Computed values

[PBEsol] vacancy-ordered double perovskite cesium hexaiodoplatinate, (111) biaxial strain, ε = +0.75%: theoretical band gap = 0.39 eV; vs lab value: unstrained Cs2PtI6 (Fm-3m): band gap = 1.3 eV (powder, experimental gap)
[AK13] MgCuAgI4 [Ama2]: theoretical band gap = 3.14 eV
[HSE06] Cd5OSe4 [I-4m2, #119]: theoretical band gap = 1.25 eV
[LAK] B6P3BiSb2 [P3m1, #156]: theoretical band gap = 0.17 eV
[WC] Rb2VBr5 [I4mm, #107], -0.8% [001] uniaxial strain: theoretical band gap = 0.00 eV
[PBEsol] Pb2BiNbO6 [C2/m]: theoretical band gap = 1.65 eV
[r2SCAN] Te [R-3], at 0.5 GPa: theoretical band gap = 0.68 eV; vs lab value: Te (trigonal) at ambient pressure: band gap = 0.33 eV (300 K, direct)
[HSE06] NaAgIn2Se4 [Aem2, #39]: theoretical band gap = 1.03 eV
[HSE06] Pu2Rh2In [P4/mbm]: theoretical band gap = 0.00 eV
[DD-r²SCANH] strontium peroxide [Pnma, #62], (010) biaxial strain, ε = +1%: theoretical band gap = 6.34 eV
[r2SCAN] MgIn2Se2Te2 [C2, #5], (001) biaxial strain, ε = -3.6%: theoretical band gap = 1.40 eV
[HSE06] SiSb2Te4 [R-3m, #166], ordering with R-3m symmetry, 40% of pairs unlike: theoretical band gap = 0.42 eV
[PBEsol] Ba2SrZr2SnO9 [P-3m1, #164]: theoretical band gap = 3.90 eV
[TM] HfSnSe4 [C2/m]: theoretical band gap = 0.00 eV
[HSE06+D3(BJ)] ZrPtSe2Te2 [P-3m1, #164]: theoretical band gap = 0.00 eV
[HSE06] Tl2BiO5 [C2/c, #15]: theoretical band gap = 0.00 eV
[r²SCAN+SOC] BaPt3Cu2 [P6/mmm, #191], +1.2% [0001] uniaxial strain: theoretical band gap = 0.00 eV
[PBEsol] Sr6In2O [Fm-3m, #225], uniaxial strain ∥ [111]: +1%, transverse dimensions constant: theoretical band gap = 0.00 eV
[r2SCAN] TlRhSe2 [R-3m, #166]: theoretical band gap = 0.00 eV
[HSE06] WMoO6 [P4/mmm]: theoretical band gap = 0.83 eV
[HSE06] theta-Al2Cu [I4/mcm, #140], (100) biaxial strain, ε = -2.4%: theoretical band gap = 0.00 eV; vs lab value: unstrained Al2Cu (Al2Cu type, I4/mcm): band gap = 0 eV (a metal, no gap)
[r²SCANh] Mg3Cd3Se4Te2 [P3m1, #156]: theoretical band gap = 1.57 eV
[SCAN] RbMnSb [P4/nmm]: theoretical band gap = 0.97 eV
[LDA] ZrPt4S7Se3 [P3m1] (remark: doubtful: the gap is so narrow that the bands may be crossed or inverted): theoretical band gap = 0.10 eV
[GW (G₀W₀@r²SCAN)] BaSrLaBiO6 [Cm]: theoretical band gap = 3.88 eV
[HSE06] Sc2InGa2N5 [P-1], P-1 order with 56% unlike pairs: theoretical band gap = 3.09 eV
[HSE06+D3] bromine [Cmce, #64]: theoretical band gap = 2.95 eV
[HSE06] NbWRu2Rh2 [Imm2, #44]: theoretical band gap = 0.00 eV
[r2SCAN] Fe4Co2PdNi [P4mm, #99]: theoretical band gap = 0.00 eV
[WC] TiV3Co4Si4 [Pm]: theoretical band gap = 0.00 eV
[rVV10] Na2CrO4 [R-3]: theoretical band gap = 2.90 eV
[PBEsol] Ti4CoHg3 [P4/mmm], on the lattice of Ti4CoZn3: theoretical band gap = 0.00 eV